Crystal & Symmetry & Case & Method & Result & lab value \\
\hline
scheelite-type lead tungstate & - & pressurized to 6 GPa & DFT-r2SCAN & lattice parameter a 5.386 Å; c 11.63 Å; D_calc 8.956 g/cm³; mean nearest-neighbour (NN) spacing 1.909 Å; average nearest-neighbor distance at the 8-coordinate Pb site 2.557 Å & PbWO4 (PbWO4-I, scheelite type, I41/a) at ambient pressure: a = 5.462, c = 12.048 Å; PbWO4 (scheelite, I41/a) at ambient pressure: density 8.3 g/cm³ (single crystal) \\
cotunnite-type CaH2 & Pnma & - & DFT-r2SCAN & lattice parameter a 5.895 Å; lattice parameter b 3.558 Å; c 6.772 Å; D_calc 1.968 g/cm³; mean nearest-neighbour (NN) spacing 2.290 Å; shortest interatomic distance involving Ca 2.241 Å & a = 5.97, b = 3.602, c = 6.834 Å (150 K, diffraction, on the paper's own axes), density 1.9 g/cm³ (298 K) \\
sylvanite AuAgTe4 & - & (100)-plane biaxial strain: -1.5% & DFT-PBEsol & lattice parameter a 8.918 Å; lattice parameter b 4.301 Å; c 9.953 Å; D_calc 8.542 g/cm³; mean nearest-neighbour (NN) spacing 2.702 Å; shortest Ag–X distance (X in the first shell) 2.734 Å & AuAgTe4 (P2/c): b = 4.478 Å (X-ray structure refinement, on the paper's own axes); unstrained AuAgTe4 (sylvanite, P2/c): density 8.2 g/cm³ \\
Zr4S5Se3 & - & sheet & DFT-PBEsol & lattice parameter a 3.676 Å; lattice parameter b 12.71 Å; mean nearest-neighbour (NN) spacing 2.576 Å; vertical distance between the top and bottom atoms 3.291 Å; shortest S–X distance (X in the first shell) 2.537 Å; longest center-to-vertex distance in the S coordination polyhedron 2.555 Å & - \\
Ti3V2N5 & R-3m, no. 166 & pressurized to 10 GPa & DFT-r2SCAN & lattice parameter a 2.935 Å; c 35.76 Å; D_calc 5.891 g/cm³; mean nearest-neighbour (NN) spacing 2.066 Å; shortest N–X distance (X in the first shell) 2.054 Å; longest center-to-vertex distance in the N coordination polyhedron 2.097 Å & - \\
ZrTi3N4 & C2/m & +1.5% uniaxial strain along [001] & DFT-PBE & lattice parameter a 10.13 Å; lattice parameter b 3.061 Å; c 5.420 Å; D_calc 5.837 g/cm³; mean nearest-neighbour (NN) spacing 2.120 Å; shortest N–X distance (X in the first shell) 2.084 Å & - \\
TaW2MoS8 & P3m1, no. 156 & -1.5% [1-100] uniaxial strain & r²SCAN+D3(BJ) & lattice parameter a 3.175 Å; c 24.66 Å; D_calc 6.884 g/cm³; mean nearest-neighbour (NN) spacing 2.406 Å; shortest S–X distance (X in the first shell) 2.395 Å; longest center-to-vertex distance in the S coordination polyhedron 2.440 Å & - \\
HfTaNbN3 & Imm2, no. 44 & - & DFT-PBE & lattice parameter a 3.129 Å; lattice parameter b 4.434 Å; c 9.639 Å; D_calc 12.28 g/cm³; mean nearest-neighbour (NN) spacing 2.196 Å; shortest N–X distance (X in the first shell) 2.172 Å & - \\
Hf2SnSiO8 & P-1 & +1% biaxial strain in the (010) plane & DFT-PBEsol & lattice parameter a 4.738 Å; lattice parameter b 5.484 Å; c 5.597 Å; D_calc 7.794 g/cm³; mean nearest-neighbour (NN) spacing 1.915 Å; shortest O–X distance (X in the first shell) 1.815 Å & - \\
AlBN2 & P3m1, no. 156 & pressurized to 10 GPa & DFT-PBE & lattice parameter a 2.820 Å; c 9.297 Å; D_calc 3.413 g/cm³; mean nearest-neighbour (NN) spacing 1.648 Å; shortest B–X distance (X in the first shell) 1.511 Å; longest center-to-vertex distance in the B coordination polyhedron 1.708 Å & - \\
ordered Sn0.75Ge0.25Te0.75Se0.25 & R3m, no. 160 & (0001)-plane biaxial strain: -2% & DFT-PBEsol & lattice parameter a 8.482 Å; c 11.14 Å; D_calc 6.391 g/cm³; mean nearest-neighbour (NN) spacing 2.829 Å; shortest Sn–X distance (X in the first shell) 2.825 Å; longest center-to-vertex distance in the Sn coordination polyhedron 3.334 Å & - \\
GaAl2N3 & Cm, no. 8 & +1% [100] uniaxial strain & DFT-PBE & lattice parameter a 11.69 Å; lattice parameter b 3.151 Å; c 7.459 Å; D_calc 4.145 g/cm³; mean nearest-neighbour (NN) spacing 1.916 Å; shortest Al–X distance (X in the first shell) 1.900 Å & - \\
ordered Ba0.5Sr0.5ZrO3 & Amm2, no. 38 & - & DFT-PBEsol & lattice parameter a 8.318 Å; lattice parameter b 5.884 Å; c 5.898 Å; D_calc 5.792 g/cm³; mean nearest-neighbour (NN) spacing 2.213 Å; shortest interatomic distance involving Zr 2.056 Å & - \\
AuAg2In & P3m1, no. 156 & (11-20)-plane biaxial strain: -1.2% & DFT-PBE & lattice parameter a 3.078 Å; c 9.316 Å; D_calc 11.26 g/cm³; mean nearest-neighbour (NN) spacing 2.905 Å; shortest In–X distance (X in the first shell) 2.949 Å; longest center-to-vertex distance in the In coordination polyhedron 3.161 Å & - \\
PbMnAs2 & R3m, no. 160 & pressurized to 4 GPa & DFT-PBEsol & lattice parameter a 4.079 Å; c 20.15 Å; D_calc 7.068 g/cm³; mean nearest-neighbour (NN) spacing 2.429 Å; average nearest-neighbor distance at the 4-coordinate Mn site 2.356 Å & - \\
ordered Ta0.25Nb0.75WMo & Cm, no. 8 & -1.5% [100] uniaxial strain & DFT-PBE & lattice parameter a 8.976 Å; lattice parameter b 6.445 Å; c 7.208 Å; D_calc 13.23 g/cm³; mean nearest-neighbour (NN) spacing 2.743 Å; shortest Ta–X distance (X in the first shell) 2.762 Å & - \\